Computed values

With RPBE, we obtain for zircon TbVO₄ a bulk modulus B0 of 113 GPa. In experiments on it, the bulk modulus is 122 GPa (zircon, powder, 300 K, high-pressure synchrotron XRD).